ordered In0.75Al0.25P (P-4m2) by DFT (PBEsol) (remark: doubtful) => relative permittivity ε_r (electronic contribution, averaged over directions) 10.53, long-wavelength refractive index n_∞ averaged over polarisation directions 3.246
tetragonal BaTiO3 (P4mm) by DFT (PBE) => relative permittivity ε_r (electronic contribution, averaged over directions) 6.181, long-wavelength refractive index n_∞ averaged over polarisation directions 2.486, birefringence (n_e − n_o) -0.130; vs experimental value: electronic permittivity = 5.76 (approximate, square of visible refractive index 2.4), refractive index = 2.365 (at 546 nm), size of the birefringence = 0.07 (single crystal)
BeZnSeTe (P3m1) by DFT (PBE) (remark: doubtful) => relative permittivity ε_r (electronic contribution, averaged over directions) 7.267
MgBr2 (P42/mnm) by DFT (r2SCAN) => relative permittivity ε_r (electronic contribution, averaged over directions) 3.332
Ga2AlAs3 (P3m1) by DFT (PBEsol) (remark: doubtful) => relative permittivity ε_r (electronic contribution, averaged over directions) 13.27
LiNO3 (R3m) by PBE+D3(BJ) => relative permittivity ε_r (electronic contribution, averaged over directions) 2.267, long-wavelength refractive index n_∞ averaged over polarisation directions 1.506, birefringence (n_e − n_o) -0.248; vs experimental value: LiNO3 (R-3c): refractive index = 1.735 (at 589 nm, in the basal plane)
AlSb (F-43m) by DFT (PBEsol) => relative permittivity ε_r (electronic contribution, averaged over directions) 11.98; vs experimental value: electronic permittivity = 10 (300 K)
ordered Ga0.5Al0.5N (P3m1) by DFT (r2SCAN) => relative permittivity ε_r (electronic contribution, averaged over directions) 4.849, long-wavelength refractive index n_∞ averaged over polarisation directions 2.202, birefringence (n_e − n_o) 0.032; vs experimental value: Ga0.5Al0.5N (alloy, P63mc): electronic permittivity = 4.4 (film, in the basal plane, infrared ellipsometry)
CsH2PO4 (P2_1/m) by DFT (PBEsol) => relative permittivity ε_r (electronic contribution, averaged over directions) 2.452, long-wavelength refractive index n_∞ averaged over polarisation directions 1.566; vs experimental value: refractive index = 1.524 (at 589 nm, greatest principal value, optical microscopy)
GaP (R-3m), -1% biaxial strain in the (11-20) plane by DFT (PBEsol) (remark: doubtful) => relative permittivity ε_r (electronic contribution, averaged over directions) 12.51, long-wavelength refractive index n_∞ averaged over polarisation directions 3.537; vs experimental value: unstrained GaP (F-43m): electronic permittivity = 9.1 (300 K), refractive index = 3.32
cubic BaZrO3 (Pm-3m), -1% uniaxial strain along [111] by DFT (PBE) => relative permittivity ε_r (electronic contribution, averaged over directions) 4.877; vs experimental value: unstrained BaZrO3 (Pm-3m): electronic permittivity = 4
ordered SrZr0.5Ti0.5O3 (I4/m), [001] axis strained uniaxially by +0.5% by DFT (PBEsol) => relative permittivity ε_r (electronic contribution, averaged over directions) 5.376, long-wavelength refractive index n_∞ averaged over polarisation directions 2.318, birefringence (n_e − n_o) 0.016